{"compound": "monoclinic CdNiIn6V8O32", "space_group": "P2/m, No. 10", "method": "r²SCAN+U", "mean atomic volume [Å^3/atom]": 13}
{"compound": "tetragonal CaAl2Te4", "space_group": "I422, No. 97", "method": "r²SCAN", "mean atomic volume [Å^3/atom]": 32}
{"compound": "trigonal potassium germanium fluoride", "method": "r²SCAN+rVV10", "mean atomic volume [Å^3/atom]": 14, "experiment": "volume 14.13 Å³/atom (diffraction)"}
{"compound": "monoclinic MgSc4Al6O16", "space_group": "C2/m, No. 12", "method": "PBE0", "mean atomic volume [Å^3/atom]": 11}
{"compound": "orthorhombic La2Ga3", "space_group": "Cmcm, No. 63", "method": "r²SCAN", "mean atomic volume [Å^3/atom]": 26}
{"compound": "rhombohedral GeAs (germanium monoarsenide)", "space_group": "R-3m, No. 166", "method": "r²SCAN", "mean atomic volume [Å^3/atom]": 23}
{"compound": "tetragonal Sc8Te7", "space_group": "I4/mmm, No. 139", "method": "r²SCAN+rVV10", "mean atomic volume [Å^3/atom]": 26}
{"compound": "orthorhombic Sr2Ta2O7 (strontium pyrotantalate)", "space_group": "Cmc21, No. 36", "method": "r²SCAN+rVV10", "mean atomic volume [Å^3/atom]": 14, "experiment": "volume 13.84 Å³/atom (diffraction)"}
{"compound": "orthorhombic LuYAl2O6", "space_group": "Pmc21, No. 26", "method": "r²SCAN", "mean atomic volume [Å^3/atom]": 10}
{"compound": "rhombohedral Bi3Sb2Br2", "space_group": "R-3m, No. 166", "method": "r²SCAN+D4", "mean atomic volume [Å^3/atom]": 33}
{"compound": "tetragonal La4AlN3", "space_group": "P4mm, No. 99", "method": "r²SCAN", "mean atomic volume [Å^3/atom]": 21}
{"compound": "rhombohedral Pd3Se2", "space_group": "R32, No. 155", "method": "r²SCAN", "mean atomic volume [Å^3/atom]": 19}